Simulation summary

cubic Si$_3$B$_2$N$_6$ (I$\bar{4}$3m, cubic)
functional: hybrid DFT (HSE06)
calculated VBM–CBM gap: 5.1 eV

monoclinic Lu$_2$I$_2$Cl (C2/m, monoclinic)
functional: hybrid DFT (HSE06)
calculated smallest direct band-gap energy E$_g$,dir: 1.39 eV
calculated energy gap including spin-orbit interaction: 0.98 eV

orthorhombic NiTe$_2$O$_5$ (Pbcn, orthorhombic)
functional: r²SCAN+U
highest magnetic moment on any atom: 1.72 μB
saturation magnetisation μ_0M_s: 0.00 T
energy advantage of parallel spin alignment over the best alternative arrangement: -5 meV per magnetic atom

monoclinic ordered CaGa$_{1.75}$Al$_{0.25}$O$_4$ (Pm, monoclinic)
functional: DFT (r2SCAN)
shear modulus G: 106 GPa
elastic modulus: 269 GPa

trigonal Ba$_2$NaPI$_2$ (P$\bar{3}$m1, trigonal)
functional: r²SCAN+rVV10
average volume per atom: 38 Å³/atom

tetragonal SnMgK$_2$Se$_4$ (I$\bar{4}$2m, tetragonal)
functional: r²SCAN+rVV10
incompressibility: 26 GPa

hexagonal bismuth orthoborate (P6$_3$, hexagonal)
functional: DFT (r2SCAN)
formation energy: -2.0 eV atom⁻¹

trigonal Hf$_2$LiN$_3$ (P$\bar{3}$m1, trigonal)
functional: hybrid DFT (HSE06)
calculated VBM–CBM gap: 2.9 eV

monoclinic SnAl$_5$Cd$_6$Cu$_6$S$_{18}$ (Pm, monoclinic), nonmagnetic calculation
functional: r²SCANh
formation energy: -0.9 eV atom⁻¹

cubic NiCu$_2$Si (F$\bar{4}$3m, cubic)
functional: DFT (r2SCAN)
magnetic moment per atom: 0.0 μ_B/atom

Mn2InSbO6 (P1)
functional: r²SCAN+U
formation energy: -1.9 eV atom⁻¹

monoclinic ordered In$_{0.5}$Al$_{0.5}$Sb$_{0.25}$As$_{0.75}$ (C2, monoclinic)
functional: r²SCAN+rVV10
magnetic moment per atom: 0.0 μ_B/atom

rhombohedral ordered Ga$_{0.5}$Al$_{0.5}$GeTe$_{0.25}$Se$_{0.75}$ (R3m, rhombohedral)
functional: DFT (r2SCAN)
incompressibility: 26 GPa

trigonal AuBiTe (P3m1, trigonal)
functional: r²SCAN+D4
mass per unit volume: 10.98 g/cc
electronic density of states at the Fermi level N(E$_F$): 0.349 per eV per atom

monoclinic SbAsO$_5$ (C2, monoclinic)
functional: hybrid DFT (HSE06)
calculated smallest direct band-gap energy E$_g$,dir: 2.46 eV
calculated energy gap including spin-orbit interaction: 2.41 eV

monoclinic Sn$_7$Hf$_3$O$_{20}$ (P2/m, monoclinic)
functional: hybrid DFT (HSE06)
calculated VBM–CBM gap: 3.1 eV

orthorhombic NbZr$_2$Ge$_2$ (Cmmm, orthorhombic)
functional: DFT (r2SCAN)
formation energy: -0.8 eV atom⁻¹

β-gallium germanium telluride
functional: r²SCAN+D4
average volume per atom: 28 Å³/atom

titanite-type CaSi$_2$O$_5$, Cl$_\text{i}$
functional: r²SCAN, against HSE06's band edges
E$_A$ − E$_V$: 2.88 eV
ionisation energy of the defect's deepest level with respect to the closer band edge: 2.88 eV

Ca3SbN (Pm-3m)
functional: r²SCAN+rVV10
formation energy: -1.3 eV atom⁻¹

trigonal dicalcium ferrite (P$\bar{3}$m1, trigonal)
functional: r²SCAN+U
average volume per atom: 13 Å³/atom
lab value: Ca2Fe2O5 (Pnma): volume 12.46 Å³/atom (300 K, diffraction)

monoclinic SnCl$_4$·3H$_2$O (P2$_1$/c, monoclinic)
functional: hybrid DFT (HSE06)
calculated VBM–CBM gap: 4.9 eV

Cs6As2Se7 (P21/m), (101) surface
functional: HSE06, as a correction to r²SCAN+rVV10
remark: about 0.5 eV less on a face of like energy
HSE06 ionization potential: 4.49 eV
depth of the HSE06 conduction band edge below the vacuum level at the most stable surface: 2.46 eV

Mg24In2Te13Se13 (R3)
functional: HSEsol
average volume per atom: 30 Å³/atom

monoclinic Ti$_{20}$La$_3$N$_{30}$ (P2/m, monoclinic), (001)-oriented surface
functional: DFT (r2SCAN)
γ$_{surf}$: 1.2 J/m2

monoclinic CuGa$_2$O$_6$P (C2/c, monoclinic), gap: HSE06, wavelength: 589, thickness: 500
functional: r²SCAN with independent particles and HSE06's gap
polarization anisotropy of the absorption onset: 0.88 eV
absorption coefficient at 589 nm: 0.00 per μm
theoretical maximum solar cell efficiency for a film 500 nm thick: 0.0 %
high-frequency dielectric constant ε$_∞$ in the independent-particle approximation: 2.33
Abbe no.: 33.4

rhombohedral CoFe$_6$Ge (R$\bar{3}$m, rhombohedral), (11$\bar{2}$0)-oriented surface
functional: DFT (r2SCAN)
γ$_{surf}$: 2.2 J/m2

BAsO4 (C2221), (110) surface
functional: the study of adsorption in HSE06 (starting from r²SCAN's structures)
adsorption energy E$_{ads}$ of H$_2$O calculated with the HSE06 hybrid functional: -0.72 eV
adsorption energy E$_{ads}$ of NH$_3$ calculated with the HSE06 hybrid functional: -1.37 eV
H$_2$O adsorption energy minus NH$_3$ adsorption energy with the HSE06 hybrid functional: 0.65 eV

orthorhombic CuSi$_2$P$_3$ (Imm2, orthorhombic), (010)-oriented surface
functional: DFT (r2SCAN)
workfunction: 5.3 eV

cubic InNi$_4$Sc (F$\bar{4}$3m, cubic), (211)-oriented surface, nonmagnetic calculation
functional: DFT (r2SCAN)
γ$_{surf}$: 1.9 J/m2

trigonal gallium telluride (P$\bar{3}$m1, trigonal)
functional: r²SCAN+rVV10
mass per unit volume: 5.38 g/cc
cohesive energy per atom: 3.18 eV atom⁻¹
lab value: GaTe (monoclinic, C2/m): density 5.44 g/cm³

triclinic In$_4$Cd$_7$CuAg$_4$Se$_{15}$At (P1, triclinic)
functional: HSEsol
mass per unit volume: 5.89 g/cc
E$_{hull}$ (compound itself excluded from the hull): 26 meV atom⁻¹